Simulation summary

| crystal | space group | system | theory | remark | result | experiment |
|---|---|---|---|---|---|---|
| Sm2AuAgSb4 | P-4m2 | - | vdW-DF-cx+U | not the ground state | density of states within about 0.2 eV of the Fermi level 1.692 states/eV per atom; spin polarisation near the Fermi level 74.55 %; largest spin moment on one atom 5.375 μB | - |
| MoNbTaP<sub>3</sub> | P3m1, No. 156 | - | PET-MAD-S 1.6 (machine-learned potential) | without LO-TO splitting | top optical phonon 391 cm⁻¹ | - |
| PtZrHfP | P2<sub>1</sub>/m, No. 11 | - | PW91 | - | energy of formation -1.15 eV per atom | - |
| Al<sub>2</sub>Sc<sub>5</sub>N<sub>7</sub> | R-3m, No. 166 | +0.5% (0001) biaxial strain | DFT-PBE | - | volume 10.8 Å³ per atom | - |
| MnSbSe<sub>2</sub>I | C2/m, No. 12 | moments aligned ferromagnetically | DFT-PBEsol | - | energy of formation -0.37 eV per atom | - |
| ZnSiN<sub>2</sub> (zinc silicon nitride) | P3m1, No. 156 | under uniaxial strain of +0.5% in the [0001] direction | DFT-PBEsol | - | computed smallest direct gap 0.705 eV | - |
| TiHfPb<sub>2</sub>O<sub>6</sub> | P4mm, No. 99 | - | rSCAN | - | computed band gap 2.75 eV | - |
| TiSiO<sub>4</sub> (titanium orthosilicate) | Cmmm, No. 65 | +2% (001) biaxial strain | DFT-PBEsol | - | energy relative to the unstrained cell 9.135 meV/atom; mean in-plane stress, positive in tension 8.087 GPa | - |
| HfCe<sub>3</sub>O<sub>8</sub> | P4/mmm, No. 123 | - | DFT-PBE | - | volume 12.9 Å³ per atom | - |
| SnAg<sub>2</sub>Au | Pmm2, No. 25 | +1.6% (010) biaxial strain | DFT-PBE | - | density of states within about 0.2 eV of the Fermi level 0.297 states/eV per atom | - |
| SrTiO<sub>3</sub> (strontium titanate) | R3m, No. 160 | - | LAK | doubtful | volume 12.3 Å³ per atom | SrTiO3 (Pm-3m): volume 11.85 Å³/atom (diffraction) |
| Ti4CN2 | I4/mmm | on the lattice of Hf4CN2 | DFT-PBEsol | - | mean distance to the nearest neighbour 2.184 Å; mean distance from the Ti site to its first shell of neighbours 2.251 Å | - |
| orthorhombic perovskite rubidium niobate | - | +2.4% axial strain along [001] at fixed cross-section | PBE0 | - | computed band gap 4.44 eV | - |
| Pb2SbNbO6 | Amm2 | +1% biaxial strain in the (010) plane | MACE-MPA-0 (machine-learned potential) | - | volume 20.1 Å³ per atom | - |
| PbSi<sub>9</sub> | I-4, No. 82 | +3.6% shear, axes [110] and [001] | DFT-r2SCAN | - | mean distance to the nearest neighbour 2.373 Å; shortest distance from Pb to its first shell of neighbours 2.613 Å; longest distance from Pb to its first shell of neighbours 2.646 Å | - |
| CuSiSb<sub>2</sub> | P4/mmm, No. 123 | pressurized to 2 GPa | DFT-PBE | doubtful | mean Fermi velocity 10.28 10⁵ m/s | - |